Computed values

Calculations on aluminum niobium oxide (AlNbO4) [P-4m2] with SevenNet-0 (machine-learned potential) (remark: without LO-TO splitting) yield a highest optical phonon frequency at Γ of 700 cm-1.
Calculations on NbTiV2Si4 [Pmmm] (-2% biaxial strain in the (010) plane) with PET-OMat-S (machine-learned potential) yield a strain-induced change in total energy of 11.45 meV/atom and a mean in-plane stress (negative in compression) of -6.836 GPa.
Calculations on tetragonal TiPbO3 [P4mm] ((001) biaxial strain, ε = +1%) with DFT-PBE yield a lowest ω_opt(Γ) (< 0 if imaginary) of 94.31 cm-1, an average high-frequency dielectric constant of 6.210, a long-wavelength index of refraction (isotropic average) of 2.492 and a birefringence n∥ − n⊥ relative to the optic axis of -0.079. As measured, unstrained TiPbO3 (P4mm) has an electronic permittivity of 6.25 and a refractive index of 2.6977 (at 589 nm).
With PBE+D3, we obtain for potassium sodium chloride (K2NaCl3) [P-3m1] (P-3m1 ordering, 17% unlike pairs) (remark: doubtful: it includes the strain energy of another functional's geometry) a ΔE relative to the P-3m1 ordered structure (33% unlike pairs) of -0.322 meV/atom.
Calculations on TiTaS2Se2 [C2/m] with DFT (LDA) (remark: doubtful: it includes the strain energy of another functional's geometry) yield a formation energy of -1.18 eV/atom.
With revPBE, we obtain for scandium bismuth iron oxide (ScBi2FeO6) [R3] (remark: not the ground state; doubtful: it includes the strain energy of another functional's geometry) a formation energy of -1.62 eV/atom.
With DFT-PBEsol, we obtain for ordered Zr0.5Ti0.5S2 [P-4m2] (P = 6 GPa) a ΔV/V0 of -5.122 %.
With GLLB-SC, we obtain for Ga2Al2P3As [Pm] (P = 1.5 GPa) a hole effective mass (harmonic mean over directions) of 0.355 m_0.
Calculations on TaNb3Co12 [Pmm2] (-3.6% uniaxial strain along [010]) with DFT-PBEsol yield a lattice parameter a of 4.133 Å, a unit-cell parameter b of 4.923 Å, a lattice parameter c of 8.962 Å, a mass density of 10.63 g/cm^3, a mean NN distance of 2.406 Å and a shortest Ta nearest-neighbour distance of 2.465 Å.
Calculations on SrKCO3F [P-6m2] (-0.75% axial strain in the [0001] direction) with DFT-PBE yield a V/N of 16.8 Å³/atom. Experiment gives unstrained SrKCO3F (P-6m2) a volume of 16.07 Å³/atom (293 K, diffraction).
Calculations on vacancy-ordered double perovskite Cs2TeI6 with DFT-PBE yield an isotropic shear modulus μ (Hill approximation) of 3.67 GPa, a VRH Young's modulus of 9.38 GPa, an elastic stiffness constant C11 of 10.72 GPa, an elastic stiffness constant C12 of 5.26 GPa and an elastic stiffness constant C44 of 4.47 GPa.
Calculations on Pb2SSe [R-3m] (-0.75% biaxial strain in the (0001) plane) with DFT-PBE yield a lattice parameter a of 4.289 Å, a lattice parameter c of 21.34 Å, a mass density of 7.700 g/cm^3, a mean NN distance of 3.029 Å, a shortest Se nearest-neighbour distance of 3.088 Å and a maximum first-shell Se–neighbour separation r_max of 3.088 Å.
With DFT-PBEsol, we obtain for orthorhombic CrVO4 [Cmcm] a theoretical bandgap of 0.51 eV. When it is measured, the optical gap is 2.62 eV (from a Tauc plot for direct transitions, at room temperature, by optical absorption, on a pressed polycrystalline pellet).
With DFT-PBE, we obtain for KYS2 [R-3m] (at 1 GPa) a V/N of 25.5 Å³/atom. In experiments on KYS2 (R-3m) at ambient pressure, the volume is 25.54 Å³/atom (293 K, diffraction).
With MACE-MPA-0 (machine-learned potential), we obtain for MgSc4P4O [P-43m] a V/N of 19.1 Å³/atom.
Calculations on GaAl2B3N6 [Cm] (+1.5% uniaxial strain along [010]) with DFT (LDA) yield a theoretical bandgap of 1.62 eV.
With DFT-r2SCAN, we obtain for magnesium cadmium zinc telluride (MgCd2ZnTe4) [Pm] a lattice parameter a of 7.866 Å, a unit-cell parameter b of 4.538 Å, a lattice parameter c of 7.881 Å, a mass density of 5.167 g/cm^3, a mean NN distance of 2.736 Å and a lattice parameter β (conventional cell) of 109.5 °.
With DFT-PBEsol, we obtain for TiTaNb2N4 [P3m1] a formation energy of -1.44 eV/atom.
Calculations on InGaBi2 [P-4m2] with TPSS yield a Fermi velocity averaged over the Fermi surface of 6.359 10⁵ m/s.
With LDA (VWN), we obtain for half-Heusler CoNbSb a theoretical bandgap of 0.00 eV.
With PET-OMat-S+D3(BJ) (machine-learned potential), we obtain for WMoS2Te2 [P-6m2] a bulk modulus K of 60 GPa.
Calculations on Al2In2N3Sb [P3m1] ((0001) biaxial strain, ε = -2%) with r2SCAN+D3(BJ) yield a V/N of 15.8 Å³/atom.
Calculations on GaAl3O6 [R3] (+0.75% biaxial strain in the (0001) plane) with DFT (LDA) yield a V/N of 8.7 Å³/atom.
With PBE+U, we obtain for Rb2K4V2O7 [Pc] a V/N of 20.2 Å³/atom.
Calculations on rocksalt YAs [Fm-3m] with DFT-r2SCAN (remark: without LO-TO splitting) yield a highest optical phonon frequency at Γ of 177 cm-1.
Calculations on AgYSTe [Pmm2] ((001) biaxial strain, ε = +1%) with DFT-r2SCAN yield a lattice parameter a of 4.470 Å, a unit-cell parameter b of 5.208 Å, a lattice parameter c of 4.497 Å, a mass density of 5.654 g/cm^3, a mean NN distance of 2.677 Å and a shortest Ag nearest-neighbour distance of 2.577 Å.
With DFT-PBEsol, we obtain for spinel Cr2CuSe4 (-0.8% axial strain in the [001] direction) a density of states within about 0.4 eV of the Fermi energy of 0.344 states/eV per atom, a near-EF spin polarization of 67.05 %, a max. atomic spin moment ms of 2.755 μB, a strain-induced change in total energy of 0.328 meV/atom and a uniaxial stress (+ tensile, − compressive) of -0.639 GPa. In experiments on unstrained Cr2CuSe4 (Fd-3m), the ordered moment is 2.64 μB (single crystal, for Cr, polarized neutron diffraction).
Calculations on Sr2Ag2AsSb [P-6m2] with PET-MAD-S 1.6 (machine-learned potential) yield a V/N of 26.8 Å³/atom.
With PBE+D3(BJ)-ATM, we obtain for cubic AlN [F-43m] ((111)-plane biaxial strain: +2%, cell clamped out of plane) a strain-induced change in total energy of 13.04 meV/atom and a mean in-plane stress (negative in compression) of 9.559 GPa.
Calculations on Mo4S4SeTe3 [P3m1] (+0.5% biaxial strain in the (0001) plane) with DFT (LDA) yield a theoretical bandgap of 0.00 eV.
Calculations on ordered Ge0.25Si0.75 [R3m] (P = 1 GPa) with GFN1-xTB (tight binding) (remark: without LO-TO splitting) yield a highest optical phonon frequency at Γ of 453 cm-1. Measurements on Ge0.25Si0.75 (diamond-type random alloy, Fd-3m) find a highest zone-centre phonon of 502 cm⁻¹ (film, 300 K, Raman scattering).
With DFT-HSE06, we obtain for CrI2 [P21] (+4.5% biaxial strain in the (010) plane, other dimensions held) a net magnetization of 0.00 Bohr magnetons per atom.